DFT results

formula & symmetry & system & observed & method & result \\
\hline
CuHfSrAs2 & I-4m2, No. 119 & - & - & DFT (r2SCAN) & density 7.105 g cm⁻³; avg. NN distance r_NN 2.749 angstrom; a 4.085 angstrom; c-axis length 13.43 angstrom; ⟨d_NN⟩ (Cu site, 8-fold coordination) 2.739 angstrom \\
LiNb3O8 & Cm & at 8 GPa & LiNb3O8 (P21/c) at ambient pressure: band gap = 3.76 eV (powder, diffuse reflectance) & optB88-vdW & calculated E_g 2.44 eV \\